First-principles data

Ga4AlNP4 (R3m)
functional: PET-OMat-S (machine-learned potential)
E_form: -0.39 eV atom⁻¹

NaLiGa2Se4 (C222_1), +0.5% uniaxial strain parallel to [010]
functional: DFT (PBEsol)
average electron effective mass: 0.25 m_e

BaZrPt4 (F-43m)
functional: DFT (PBEsol)
remark: doubtful
average DOS within approximately ±0.2 eV of the Fermi level: 0.425 states/eV per atom

Ti2CoCu (P4/mmm)
functional: PET-OMat-S (machine-learned potential)
average volume per atom: 13.8 Å³ per atom

TaInS2 (P-6m2), +0.5% uniaxial strain parallel to [1-100]
functional: PET-OMAD-S (machine-learned potential)
total energy per atom referenced to zero strain: 0.198 meV/atom
uniaxial stress σ (positive in tension): 0.607 GPa

MgO (Fm-3m)
functional: HSE03
calculated direct band gap: 6.159 eV
lab value: band gap 8.0 eV (probably optical gap)

Dy3Fe4Ni9B2 (P6/mmm)
functional: DFT (PBE)
a-axis length: 4.993 Å
unit cell dimension c: 10.89 Å

wurtzite indium antimonide (P6_3mc)
functional: DFT (r2SCAN)
average volume per atom: 35.2 Å³ per atom
lab value: InSb (F-43m): volume 33.98 Å³/atom (diffraction)

WMo3Te8 (P-6m2)
functional: rVV10
C33: 49.90 GPa
C44: 16.52 GPa
isotropic Poisson ratio (VRH): 0.226

CoZnTe2 (P-4m2)
functional: DFT (PBEsol)
average volume per atom: 25.5 Å³ per atom

chromium(III) oxychloride (P2/c)
functional: rev-vdW-DF2
remark: doubtful
directionally averaged hole effective mass (harmonic mean): 2.229 m_e

nickel monoaluminide (R-3m), ε_biax = -0.8% in the (0001) plane
functional: EAM (force field)
remark: without LO-TO splitting
highest phonon wavenumber at q = 0 (without LO–TO splitting): 374 1/cm